With DFT-PBEsol, we obtain for m-HfO2 (uniaxial strain ∥ [001]: -2%) an a-axis length of 5.075 Å, a lattice constant b of 5.191 Å, a c-axis lattice parameter of 5.141 Å, a mass per unit volume of 10.46 g/cm^3, an average nearest-neighbour interatomic distance of 2.065 Å and a minimum first-shell coordination distance d_min of Hf of 2.036 Å. When HfO2 (P21/c) is measured, a = 5.117, b = 5.175, c = 5.291 Å (on the paper's own axes). When unstrained HfO2 (monoclinic, baddeleyite type, P21/c) is measured, the density is 10.108 g/cm³ (298 K, X-ray density). With PBE+U, we obtain for Cu2MnHfF8 (space group I-4, no. 82) an a-axis length of 5.429 Å and a c-axis lattice parameter of 10.16 Å. With DFT (LDA), we obtain for SbFeO3 (space group R3c, no. 161) (spin-paired calculation) an a-axis length of 5.325 Å, a c-axis lattice parameter of 12.63 Å, a mass per unit volume of 7.245 g/cm^3 and an average nearest-neighbour interatomic distance of 1.957 Å. With DFT-PBEsol, we obtain for Li2CoMn3O8 (space group R3m, no. 160) (under biaxial strain of -1% in the (0001) plane) an a-axis length of 5.634 Å, a c-axis lattice parameter of 14.21 Å, a mass per unit volume of 4.662 g/cm^3, an average nearest-neighbour interatomic distance of 1.878 Å, a minimum first-shell coordination distance d_min of Co of 1.865 Å and a d_max from Co to its first coordination shell of 1.941 Å. Calculations on tetragonal LaC2 (space group I4/mmm) with DFT-r2SCAN yield an a-axis length of 3.951 Å, a c-axis lattice parameter of 6.570 Å, a mass per unit volume of 5.276 g/cm^3 and an average nearest-neighbour interatomic distance of 1.740 Å. Experiment gives it a = 3.934, c = 6.572 Å (CaC2 type, 297 K, neutron diffraction) and a density of 5.29 g/cm³ (tetragonal, 298 K). With DFT-PBEsol, we obtain for Na2In2GeS6 (space group Cc, no. 9) (uniaxial strain ∥ [001]: +1.6%) an a-axis length of 12.01 Å, a lattice constant b of 7.879 Å, a c-axis lattice parameter of 12.47 Å, a mass per unit volume of 3.219 g/cm^3, an average nearest-neighbour interatomic distance of 2.408 Å and a minimum first-shell coordination distance d_min of Ge of 2.218 Å. Experimentally, Na2In2GeS6 (Cc) has a = 12.165, b = 7.821, c = 12.236 Å (single crystal, 293 K, single-crystal X-ray diffraction, on the paper's own axes). Experimentally, unstrained Na2In2GeS6 (monoclinic, Cc) has a density of 3.255 g/cm³ (from X-ray cell). With DFT-r2SCAN, we obtain for SnGeSi (space group Imm2, no. 44) an a-axis length of 4.126 Å, a lattice constant b of 12.51 Å, a c-axis lattice parameter of 5.897 Å, a mass per unit volume of 4.789 g/cm^3, an average nearest-neighbour interatomic distance of 2.479 Å and a minimum first-shell coordination distance d_min of Sn of 2.594 Å. Calculations on LiSbTi2S6 (space group R3) (-0.75% uniaxial strain along [0001]) with DFT-PBE yield an a-axis length of 6.294 Å, a c-axis lattice parameter of 17.70 Å, a mass per unit volume of 3.418 g/cm^3, an average nearest-neighbour interatomic distance of 2.428 Å, a minimum first-shell coordination distance d_min of S of 2.381 Å and a d_max from S to its first coordination shell of 2.753 Å. With DFT-r2SCAN, we obtain for a 2D sheet of W2Mo2S5Se3 (+2.4% in-plane uniaxial strain perpendicular to the shortest lattice vector) an a-axis length of 3.217 Å, a lattice constant b of 11.46 Å, an average nearest-neighbour interatomic distance of 2.441 Å, a vertical height h between the lowest and highest atoms of 3.285 Å, a minimum first-shell coordination distance d_min of Se of 2.522 Å and a d_max from Se to its first coordination shell of 2.556 Å. Calculations on In2GaAlN4 (space group Cm) (-0.75% uniaxial strain along [100]) with DFT-PBEsol yield an a-axis length of 11.05 Å, a lattice constant b of 3.325 Å, a c-axis lattice parameter of 5.768 Å, a mass per unit volume of 6.079 g/cm^3, an average nearest-neighbour interatomic distance of 1.960 Å and a minimum first-shell coordination distance d_min of Al of 1.858 Å. With DFT-PBEsol, we obtain for AuBiS2 (space group P3m1) (at 6 GPa) an a-axis length of 4.054 Å, a mass per unit volume of 8.431 g/cm^3 and an average nearest-neighbour interatomic distance of 2.546 Å. Calculations on YV8Sb5 (space group Pmmn, no. 59) with DFT-PBE yield an a-axis length of 3.617 Å, a lattice constant b of 11.79 Å and a c-axis lattice parameter of 12.28 Å. Calculations on Ga2B2N3P (space group Amm2) with DFT-PBEsol yield an a-axis length of 3.011 Å, a lattice constant b of 5.925 Å, a c-axis lattice parameter of 9.057 Å, a mass per unit volume of 4.810 g/cm^3 and an average nearest-neighbour interatomic distance of 1.758 Å. With DFT-PBE, we obtain for TaNbP2 (space group Imm2, no. 44) an a-axis length of 3.334 Å, a lattice constant b of 3.348 Å, a c-axis lattice parameter of 11.43 Å, a mass per unit volume of 8.743 g/cm^3, an average nearest-neighbour interatomic distance of 2.537 Å and a minimum first-shell coordination distance d_min of P of 2.536 Å. Calculations on SnPb3S4 (space group Cmmm, no. 65) (at 4 GPa) with DFT-PBEsol yield an a-axis length of 8.131 Å, a lattice constant b of 11.49 Å, a c-axis lattice parameter of 4.063 Å, a mass per unit volume of 7.596 g/cm^3, an average nearest-neighbour interatomic distance of 2.855 Å and a minimum first-shell coordination distance d_min of S of 2.835 Å. With DFT-r2SCAN, we obtain for InGa2AsSb2 (space group I-4m2, no. 119) an a-axis length of 4.327 Å, a c-axis lattice parameter of 18.43 Å, a mass per unit volume of 5.513 g/cm^3, an average nearest-neighbour interatomic distance of 2.617 Å, a minimum first-shell coordination distance d_min of In of 2.784 Å and a d_max from In to its first coordination shell of 2.784 Å. Calculations on Ir2PtNiSi4 (space group Pm) with DFT-PBEsol yield an a-axis length of 5.318 Å, a lattice constant b of 3.491 Å, a c-axis lattice parameter of 5.984 Å, a mass per unit volume of 11.22 g/cm^3, an average nearest-neighbour interatomic distance of 2.379 Å and a lattice angle β of the conventional cell of 90.34 °. Calculations on Ag3Cu3Sn2 (space group Pm, no. 6) (uniaxial strain ∥ [001]: -1.6%) with DFT-PBEsol yield an a-axis length of 7.622 Å, a lattice constant b of 4.505 Å, a c-axis lattice parameter of 7.533 Å, a mass per unit volume of 9.708 g/cm^3, an average nearest-neighbour interatomic distance of 2.732 Å and a minimum first-shell coordination distance d_min of Sn of 2.739 Å. Calculations on WC-type WN (uniaxial strain ∥ [1-100]: -0.5%) with DFT-PBEsol yield an a-axis length of 2.837 Å, a c-axis lattice parameter of 2.883 Å, a mass per unit volume of 16.30 g/cm^3, an average nearest-neighbour interatomic distance of 2.182 Å, a minimum first-shell coordination distance d_min of W of 2.182 Å and a d_max from W to its first coordination shell of 2.185 Å. Experiment gives unstrained WN (hexagonal, P-6m2) a density of 15940 kg/m³. Experiment gives unstrained WN (simple hexagonal, P-6m2) a = 2.893, c = 2.826 Å (298 K). Calculations on Pd3Ni5 (space group Pm, no. 6) with DFT-PBEsol yield an a-axis length of 4.481 Å, a lattice constant b of 2.614 Å, a c-axis lattice parameter of 8.335 Å, a mass per unit volume of 10.42 g/cm^3, an average nearest-neighbour interatomic distance of 2.479 Å and a lattice angle β of the conventional cell of 90.29 °. Calculations on KInS2 (space group I-42d, no. 122) with DFT-PBEsol yield an a-axis length of 7.168 Å, a c-axis lattice parameter of 8.817 Å, a mass per unit volume of 3.197 g/cm^3 and an average nearest-neighbour interatomic distance of 2.627 Å. Calculations on Cr3O (space group P-31c, no. 163) (uniaxial strain ∥ [0001]: -1.2%) with DFT-PBEsol yield an a-axis length of 4.565 Å, a c-axis lattice parameter of 8.797 Å, a mass per unit volume of 7.196 g/cm^3, an average nearest-neighbour interatomic distance of 1.976 Å, a minimum first-shell coordination distance d_min of O of 1.973 Å and a d_max from O to its first coordination shell of 1.999 Å. Calculations on Li2Ni2Ge2O7 (space group Ama2, no. 40) with PBE+U yield an a-axis length of 13.97 Å, a lattice constant b of 9.562 Å and a c-axis lattice parameter of 5.185 Å. Calculations on Ba2FeVO6 (space group P4/mmm, no. 123) with DFT-PBE yield an a-axis length of 3.932 Å, a c-axis lattice parameter of 8.296 Å, a mass per unit volume of 6.181 g/cm^3 and an average nearest-neighbour interatomic distance of 2.100 Å. Calculations on Ti2Ni2GeSi (space group Pmn21) with DFT-PBE yield an a-axis length of 3.707 Å, a lattice constant b of 6.222 Å, a c-axis lattice parameter of 7.096 Å, a mass per unit volume of 6.369 g/cm^3 and an average nearest-neighbour interatomic distance of 2.422 Å. With DFT-PBEsol, we obtain for Li2TaNbO6 (space group R3, no. 146) an a-axis length of 5.134 Å, a c-axis lattice parameter of 13.79 Å, a mass per unit volume of 6.073 g/cm^3, an average nearest-neighbour interatomic distance of 1.931 Å, a minimum first-shell coordination distance d_min of Ta of 1.907 Å and a d_max from Ta to its first coordination shell of 2.079 Å. With PBE+D3(BJ), we obtain for V2O5 (space group P-1, no. 2) (under biaxial strain of +1% in the (100) plane) an a-axis length of 4.243 Å, a lattice constant b of 6.645 Å, a c-axis lattice parameter of 6.759 Å, a mass per unit volume of 3.276 g/cm^3, an average nearest-neighbour interatomic distance of 1.684 Å and a minimum first-shell coordination distance d_min of O of 1.598 Å. When unstrained V2O5 (Pmmn) is measured, the density is 3.357 g/cm³. Calculations on ErCr4Tl8 (space group I4/mmm, no. 139) with DFT-PBE yield an a-axis length of 10.28 Å and a c-axis lattice parameter of 5.907 Å. With DFT-PBEsol, we obtain for Sc2Hg3Sb4 (space group P-43m, no. 215) (at 1 GPa) an a-axis length of 6.497 Å, a mass per unit volume of 7.136 g/cm^3 and an average nearest-neighbour interatomic distance of 2.807 Å. With DFT-PBE, we obtain for Hf3ZrO8 (space group P-4m2, no. 115) an a-axis length of 3.597 Å, a c-axis lattice parameter of 10.48 Å, a mass per unit volume of 9.239 g/cm^3, an average nearest-neighbour interatomic distance of 2.068 Å and a minimum first-shell coordination distance d_min of Hf of 2.065 Å. Calculations on CsLiCrO4 (space group F-43m) (-3% biaxial strain in the (111) plane) with DFT-PBE yield an a-axis length of 8.131 Å, a mass per unit volume of 3.168 g/cm^3, an average nearest-neighbour interatomic distance of 1.918 Å, a minimum first-shell coordination distance d_min of O of 1.644 Å, a d_max from O to its first coordination shell of 1.659 Å and a strain perpendicular to the (111) plane of 2.352 %. With DFT-PBEsol, we obtain for PdNi6In5 (space group Imm2, no. 44) (under biaxial strain of +1% in the (001) plane) an a-axis length of 5.163 Å, a lattice constant b of 8.720 Å, a c-axis lattice parameter of 8.804 Å, a mass per unit volume of 8.652 g/cm^3, an average nearest-neighbour interatomic distance of 2.561 Å and a minimum first-shell coordination distance d_min of Ni of 2.537 Å.